Simulation summary

r2SCAN+D3(BJ) run on In2Al2SSe3 (space group Cm) finished: volume = 26 Å³ per atom
TM run on Ta2IrPtCu2Al2 (space group #115) finished: theoretical band gap = 0.0 eV
SCAN run on TiPtPd2 (space group #123) finished: theoretical band gap = 0.0 eV
HISS run on Hf2PdIn (space group #123) finished: lowest zone-center optical phonon frequency (negative if imaginary) = 77.93 1/cm
PBEsol run on LaNi2P2 (space group I4/mmm) finished: volume = 15 Å³ per atom [experiment: volume = 15.47 Å³/atom (diffraction)]
PET-OMAD-S (machine-learned potential) run on ScAg2Sb (space group #123) finished: lowest zone-center optical phonon frequency (negative if imaginary) = 57.63 1/cm
PET-OMat-S (machine-learned potential) run on ilmenite-type ZnTiO3 (space group R-3) finished: volume = 11 Å³ per atom
r2SCANh run on MgZn5S3Se3 (space group #156) finished: theoretical band gap = 2.7 eV
r2SCAN+D4+SOC run on Hg2Zn3Se4Te (space group R3m), -0.5% biaxial strain in the (0001) plane finished: theoretical band gap = 0.0 eV
PBEsol run on CsRbLi4BiSb (space group #25) finished: volume = 31 Å³ per atom
LDA run on ZrPt8 (space group I4/mmm), on the lattice of WPt8 finished: near-Fermi-level density of states (DOS, window half-width ≈ 0.2 eV) = 0.898 states/eV per atom
r2SCAN run on BaSrFe2C6 (space group #225) finished: near-Fermi-level density of states (DOS, window half-width ≈ 0.2 eV) = 0.591 states/eV per atom, degree of spin polarisation around EF = 72.83 %, largest on-site spin moment = 1.720 μ_B
HSE06 run on CoSi2 (space group I4/mcm), at 4.5 GPa finished: volume = 11 Å³ per atom [experiment: CoSi2 (Fm-3m) at ambient pressure: volume = 12.87 Å³/atom (diffraction)]
r2SCAN run on YO2 (space group C2/m), on the lattice of LaO2 finished: theoretical smallest direct gap = 3.963 eV
SCAN run on BaLaNi2As2 (space group P-3m1) finished: near-Fermi-level density of states (DOS, window half-width ≈ 0.2 eV) = 0.393 states/eV per atom
r2SCAN run on GaAl2PAs2 (space group I-4m2), +1% uniaxial strain along [001] finished: volume = 22 Å³ per atom
PET-OMat-S (machine-learned potential) run on TiW3CN3 (space group Pmm2) (remark: without LO-TO splitting) finished: maximum zone-center phonon frequency (no LO-TO splitting) = 677 1/cm
rev-vdW-DF2 run on NbRuSi (space group P-6m2), +3% biaxial strain in the (10-10) plane finished: lowest zone-center optical phonon frequency (negative if imaginary) = 116.0 1/cm
rVV10 run on Sn3SSe3Te2 (space group #156) finished: theoretical band gap = 0.0 eV
HSE06 run on ScRhPdCd (space group #216), constrained to the ScRhNiCd lattice finished: theoretical band gap = 0.0 eV
rVV10 run on WNbS2Se2 (space group P-6m2) finished: lowest zone-center optical phonon frequency (negative if imaginary) = 21.05 1/cm
r2SCAN run on Hf2SnTiO8 (space group #35) finished: theoretical density = 7.573 g/cm³, mean nearest-neighbour distance = 2.014 Å, unit cell dimension a = 6.726 Å, lattice parameter b = 6.744 Å, c lattice constant = 6.299 Å, mean bond length between the Sn site and its 6 nearest neighbours = 2.067 Å
LDA run on HfTaNbCu (space group #216) finished: near-Fermi-level density of states (DOS, window half-width ≈ 0.2 eV) = 0.783 states/eV per atom, Fermi velocity averaged over the Fermi surface = 3.909 10⁵ m/s
PBEsol run on SrPdAg (space group #187) finished: formation enthalpy = -0.3 eV atom⁻¹